cubic ScN (Fm-3m), on the lattice of InN by SevenNet-l3i5 (machine-learned potential) → isotropic shear modulus μ (Hill approximation) 88.71 GPa, polycrystalline Young's modulus (Hill) 208.3 GPa, elastic modulus C11 173.4 GPa, elastic modulus C12 73.04 GPa, elastic modulus C44 129.8 GPa, polycrystalline Poisson's ratio ν (Hill average) 0.174
orthorhombic HfZr2TiSi8 (Amm2) by r²SCAN (remark: doubtful: it includes the strain energy of another functional's geometry) → E_form -0.59 eV atom⁻¹
2H-AgAlO2 by PBE → cell volume per atom 11.4 A^3/atom [experiment: volume = 11.09 Å³/atom (diffraction)]
rhombohedral BiSb (R3m), +4.5% biaxial strain in the (11-20) plane by r²SCAN → cell volume per atom 36.4 A^3/atom
monoclinic Al4As3Sb (Cm), +1% biaxial strain in the (010) plane by PBE → electron effective mass m* 0.10 m_0
InP by r²SCAN → polycrystalline Poisson's ratio ν (Hill average) 0.281, empirically estimated Vickers hardness 5.262 GPa, longitudinal sound velocity v_l (polycrystalline) 4.930 km/s, polycrystalline transverse sound velocity 2.722 km/s, θ_D^el 305.8 K [experiment: Poisson's ratio = 0.369 (zincblende, 300 K, stress and strain within {111} plane; derived from measured elastic constants, ultrasonic wave velocity), microindentation hardness = 430 kgf/mm² (zinc blende, 20 g load, PMT-3 microhardness tester), longitudinal speed of sound = 5.13 km/s (zincblende, 300 K), transverse speed of sound = 3.1 km/s, Debye temperature = 425 K (quoted as acoustic-phonon Debye temperature, approximate)]
brookite TiO2 (Pbca), +3% biaxial strain in the (100) plane by r²SCAN → lowest optical phonon frequency at Γ (imaginary shown as negative) 93.13 1/cm
rhombohedral PbMnAs2 (R3m), at 4 GPa by r²SCAN → calculated bandgap 0.00 eV
tetragonal Mg2Co3Pd3C2 (P-4m2) by r²SCAN (remark: doubtful: a missing or small moment may come from starting with too little spin, or none) → E_form 0.03 eV atom⁻¹
hexagonal WMoS2Se2 (P-6m2), -3% biaxial strain in the (0001) plane by LDA → cell volume per atom 17.3 A^3/atom
L12 PtNi3 (Pm-3m), at 2 GPa by PBEsol (remark: doubtful) → average Fermi velocity 2.264 10⁵ m/s
FeGa2S4, sheet, +2.25% biaxial strain in its plane by PBEsol → total magnetic moment per atom 0.56 μ_B/atom
tetragonal CeAsO (P4/nmm) by PBE → crystallographic density D_x 7.298 g/cm3, nearest-neighbor distance averaged over all atoms 2.370 Å, unit cell dimension a 3.660 Å, unit cell dimension c 7.850 Å, average distance from the O site to its 5 nearest neighbors 2.564 Å
tetragonal Hf2Au (I4/mmm), +4.5% biaxial strain in the (001) plane, other dimensions held by PBE → lowest optical phonon frequency at Γ (imaginary shown as negative) 50.13 1/cm
As, sheet by rev-vdW-DF2 → VBM depth below vacuum 4.62 eV
orthorhombic Sr3ZrSn2O9 (Cmmm) by r²SCAN → electron effective mass m* 0.33 m_0